compound, case, method, V/N [Å3/atom], experiment
B2 ZnAu, -, DFT-r2SCAN, 15.6, volume = 16.23 Å³/atom (diffraction)
vacancy-ordered double perovskite rubidium hexachlorostannate, P = 2 GPa, PET-OMat-S (machine-learned potential), 27.8, Rb2SnCl6 (Fm-3m) at ambient pressure: volume = 28.94 Å³/atom (diffraction)